First-principles data

Within PBEsol, ordered PbS0.75Se0.25 (R-3m) is found to have a cell parameter a of 4.208 angstrom, a length of lattice vector c of 41.23 angstrom, a density of 7.910 g/cc, a mean nearest-neighbour distance of 2.966 angstrom, a shortest Se–neighbor distance in the first coordination shell of 3.034 angstrom and a maximum first-shell Se–neighbour separation r_max of 3.034 angstrom.

Experimentally, Na3VO4 (cubic) has a density of 2.722 g/cm³. Within PBE, Na3VO4 (I-42m) is found to have a cell parameter a of 5.056 angstrom, a length of lattice vector c of 9.596 angstrom, a density of 2.490 g/cc and a mean nearest-neighbour distance of 1.955 angstrom.

ordered Ba0.5Sr0.5ZrO3 (Amm2) (+1.5% [010] uniaxial strain) was studied in PBEsol, where its cell parameter a equals 8.299 angstrom, its lattice parameter b equals 5.972 angstrom, its length of lattice vector c equals 5.864 angstrom, its density equals 5.753 g/cc, its mean nearest-neighbour distance equals 2.212 angstrom and its shortest Sr–neighbor distance in the first coordination shell equals 2.702 angstrom.

Measurements on MnZn (Pm-3m) find a = 3.07 Å (diffraction). Within PBE, B2 MnZn (Pm-3m) is found to have a cell parameter a of 3.022 angstrom, a density of 7.237 g/cc, a mean nearest-neighbour distance of 2.617 angstrom, a shortest Zn–neighbor distance in the first coordination shell of 2.617 angstrom and a maximum first-shell Zn–neighbour separation r_max of 2.617 angstrom.

Ca2NiAs2O8 (C2/m) was studied in PBE+U, where its cell parameter a equals 11.56 angstrom, its lattice parameter b equals 5.347 angstrom, its length of lattice vector c equals 6.641 angstrom and its angle β between the conventional lattice vectors a and c equals 113.3 °.

O3Pb2SSr2 (Fmm2) ((001) in-plane biaxial strain of +1.6%) was studied in rev-vdW-DF2, where its cell parameter a equals 7.811 angstrom, its lattice parameter b equals 10.67 angstrom, its length of lattice vector c equals 8.207 angstrom, its density equals 6.504 g/cc, its mean nearest-neighbour distance equals 2.483 angstrom and its shortest S–neighbor distance in the first coordination shell equals 2.818 angstrom.

A nanosheet of BiGeSbTe4 was studied in PBE, where its cell parameter a equals 4.308 angstrom, its mean nearest-neighbour distance equals 3.010 angstrom and its distance between the outermost atomic planes equals 11.25 angstrom.

In the lab, unstrained AlCr2 (tetragonal, I4/mmm) shows a = 3.004, c = 8.648 Å. In the lab, unstrained AlCr2 (I4/mmm) shows a density of 5.633 g/cm³ (X-ray). Within PBE, C11b AlCr2 (I4/mmm) (-1% [110] uniaxial strain) is found to have a cell parameter a of 2.942 angstrom, a length of lattice vector c of 8.678 angstrom, a density of 5.792 g/cc, a mean nearest-neighbour distance of 2.444 angstrom, a shortest Cr–neighbor distance in the first coordination shell of 2.359 angstrom and a maximum first-shell Cr–neighbour separation r_max of 2.380 angstrom.

CdHgBr2I2 (P-4m2) (-1.5% biaxial strain in the (001) plane) was studied in PBE+D3(BJ), where its cell parameter a equals 4.251 angstrom, its length of lattice vector c equals 12.07 angstrom, its density equals 5.530 g/cc, its mean nearest-neighbour distance equals 2.738 angstrom, its shortest Cd–neighbor distance in the first coordination shell equals 2.802 angstrom and its maximum first-shell Cd–neighbour separation r_max equals 2.802 angstrom.

Within PBE, TaSbO5 (P2/m) is found to have a cell parameter a of 6.821 angstrom, a lattice parameter b of 3.858 angstrom, a length of lattice vector c of 7.801 angstrom, a density of 6.447 g/cc, a mean nearest-neighbour distance of 1.945 angstrom and an angle β between the conventional lattice vectors a and c of 106.2 °.

AgAl6Co3Ru2 (P-3m1) was studied in PBE, where its cell parameter a equals 4.191 angstrom, its length of lattice vector c equals 10.32 angstrom, its density equals 6.861 g/cc and its mean nearest-neighbour distance equals 2.509 angstrom.

NdNiO4Sr (Cmcm) was studied in PBE+U, where its cell parameter a equals 5.399 angstrom, its lattice parameter b equals 12.42 angstrom and its length of lattice vector c equals 5.431 angstrom.

Within PBE+U, Fe3Mn4O12Pb (R-3) is found to have a cell parameter a of 10.66 angstrom and a length of lattice vector c of 6.567 angstrom.

Sc5Al2P7 (C2/m) (-1% biaxial strain in the (010) plane) was studied in r2SCAN, where its cell parameter a equals 11.68 angstrom, its lattice parameter b equals 5.296 angstrom, its length of lattice vector c equals 8.175 angstrom, its density equals 3.283 g/cc, its mean nearest-neighbour distance equals 2.541 angstrom and its shortest P–neighbor distance in the first coordination shell equals 2.460 angstrom.

ordered InSe0.75S0.25 (R3m) (4 GPa) was studied in PBE+D3(BJ), where its cell parameter a equals 3.916 angstrom, its length of lattice vector c equals 46.71 angstrom, its density equals 5.849 g/cc, its mean nearest-neighbour distance equals 2.592 angstrom, its shortest In–neighbor distance in the first coordination shell equals 2.525 angstrom and its maximum first-shell In–neighbour separation r_max equals 2.735 angstrom.

Measurements on CdS (hexagonal, P63mc) at ambient pressure find a density of 4.82 g/cm³ (298 K). CdS (P63mc) (at 0.5 GPa) was studied in PBE, where its cell parameter a equals 4.188 angstrom, its length of lattice vector c equals 13.65 angstrom, its density equals 4.628 g/cc, its mean nearest-neighbour distance equals 2.562 angstrom, its shortest S–neighbor distance in the first coordination shell equals 2.561 angstrom and its maximum first-shell S–neighbour separation r_max equals 2.565 angstrom.

HfZrO4 (I41/a) was studied in PBEsol, where its cell parameter a equals 5.048 angstrom, its length of lattice vector c equals 10.31 angstrom, its density equals 8.439 g/cc and its mean nearest-neighbour distance equals 2.060 angstrom.

Within PBEsol, Li2MnO8Ta3 (R3m) (+2% [0001] uniaxial strain) is found to have a cell parameter a of 5.917 angstrom, a length of lattice vector c of 15.83 angstrom, a density of 7.679 g/cc, a mean nearest-neighbour distance of 2.005 angstrom, a shortest Ta–neighbor distance in the first coordination shell of 2.025 angstrom and a maximum first-shell Ta–neighbour separation r_max of 2.137 angstrom.

In experiments on Nb2O5 (phase not stated), the density is 4.47 g/cm³. Within PBE, Nb2O5 (I4/mmm) is found to have a cell parameter a of 5.267 angstrom, a length of lattice vector c of 9.645 angstrom, a density of 3.299 g/cc and a mean nearest-neighbour distance of 1.917 angstrom.

Within PBEsol, PdPtSi2 (Pmn21) (+1.6% [100] uniaxial strain) is found to have a cell parameter a of 3.596 angstrom, a lattice parameter b of 5.525 angstrom, a length of lattice vector c of 5.950 angstrom, a density of 10.05 g/cc, a mean nearest-neighbour distance of 2.422 angstrom and a shortest Pd–neighbor distance in the first coordination shell of 2.413 angstrom.

Within rev-vdW-DF2, Ga2B2N3As (R3m) (at 1 GPa) is found to have a cell parameter a of 2.776 angstrom, a length of lattice vector c of 38.62 angstrom, a density of 5.371 g/cc, a mean nearest-neighbour distance of 1.762 angstrom and an average Ga-site bond length (first coordination sphere) of 1.892 angstrom.

In the lab, Br3CdCs (P63/mmc) shows a = 7.681, c = 6.726 Å and a density of 4.77 g/cm³ (hexagonal). Within PBEsol, CsNiCl3-type Br3CdCs is found to have a cell parameter a of 7.619 angstrom, a length of lattice vector c of 6.705 angstrom, a density of 4.779 g/cc and a mean nearest-neighbour distance of 2.977 angstrom.

Ag2Cu3InSn2 (Pm) (+2% uniaxial strain along [010]) was studied in PBE, where its cell parameter a equals 5.100 angstrom, its lattice parameter b equals 4.484 angstrom, its length of lattice vector c equals 6.731 angstrom, its density equals 8.332 g/cc, its mean nearest-neighbour distance equals 2.712 angstrom and its shortest Sn–neighbor distance in the first coordination shell equals 2.722 angstrom.

Within PBE, Co9NbTaTi (P4mm) is found to have a cell parameter a of 3.616 angstrom, a length of lattice vector c of 10.82 angstrom, a density of 9.999 g/cc and a mean nearest-neighbour distance of 2.542 angstrom.